{"formula": "InGaS2", "case": "sheet, two layers, turned 180°, S over In", "xc": "PBE+D3(BJ)", "remark": "doubtful", "EA [eV]": 4.85}
{"formula": "TiS₂", "case": "2D sheet, untwisted bilayer, S over a subsurface S site of the other layer", "xc": "PBE+D3(BJ)", "interlayer binding energy Eb of the two sheets [J m-2]": 0.502}
{"formula": "La2MnCoSiGe", "sg": "Pm", "case": "2 + 2 superlattice", "xc": "PBEsol", "remark": "doubtful: the average over energy may be far from the value at the Fermi level itself, and can even change the other way", "average DOS within approximately ±0.4 eV of the Fermi level [states/eV per atom]": 0.867, "spin polarization near the Fermi level [%]": -20.57}
{"formula": "GeSb2Se4", "case": "sheet, two layers, turned 180°, Se over Sb", "xc": "rev-vdW-DF2", "a-axis lattice constant [angstrom]": 3.998, "average distance from each atom to its closest neighbor [angstrom]": 2.787, "thickness t measured between outermost atomic centres [angstrom]": 23.76, "vertical separation of the two layer centers [angstrom]": 13.26}
{"formula": "GaSe", "case": "2D sheet, 2L, θ = 180°, Se atop Ga", "xc": "LDA", "calculated band gap [eV]": 1.33}
{"formula": "ordered Cd₀.₇₅Zn₀.₂₅S₀.₅Se₀.₅", "sg": "Pm, #6", "xc": "PBE", "me* [mₑ]": 0.09}
{"formula": "ordered Hf₀.₅Zr₀.₅WN₂", "sg": "P-3m1, #164", "case": "superlattice period 1 + 1", "xc": "PBEsol", "average DOS within approximately ±0.4 eV of the Fermi level [states/eV per atom]": 0.314}
{"formula": "MoTeSe", "sg": "P6₃mc, #186", "xc": "rev-vdW-DF2", "E_form [eV per atom]": -0.43}
{"formula": "Ru₂TaSc", "sg": "Fm-3m, #225", "xc": "PBEsol", "V/N [Å³/atom]": 15.5}
{"formula": "Bi2SeTe2", "case": "sheet, two layers, parallel, Te over Se", "xc": "r2SCAN+D3(BJ)", "a-axis lattice constant [angstrom]": 4.290, "average distance from each atom to its closest neighbor [angstrom]": 3.016, "thickness t measured between outermost atomic centres [angstrom]": 18.64, "vertical separation of the two layer centers [angstrom]": 11.22}
{"formula": "ordered Si₀.₅Ge₀.₅", "sg": "Pmma, #51", "case": "superlattice period 2 + 2", "xc": "PW91", "calculated band gap [eV]": 0.41, "experiment": "Si0.5Ge0.5 (alloy, amorphous): optical gap 1.45 eV (film, hydrogenated a-Si,Ge:H, about 50 at.% Ge, glow discharge, Tauc plot)"}
{"formula": "CuAu-ordered Ga₀.₅In₀.₅P", "xc": "PBE", "me* [mₑ]": 0.07, "experiment": "Ga0.5In0.5P (alloy, F-43m): electron mass 0.092 m_e (film, optically detected cyclotron resonance)"}